DFT results

We ran PET-OMAD-S (machine-learned potential) on NbSiC2 in P6_3mc (under an applied pressure of 20 GPa) (remark: without LO-TO splitting) and found that its top optical phonon is 813 cm-1.
We ran optB88-vdW on infinite-layer FeSrO2 in P4/mmm (FM) and found that its volume is 13.4 Å³/atom. In experiments on FeSrO2 (P4/mmm), the volume is 13.84 Å³/atom (diffraction).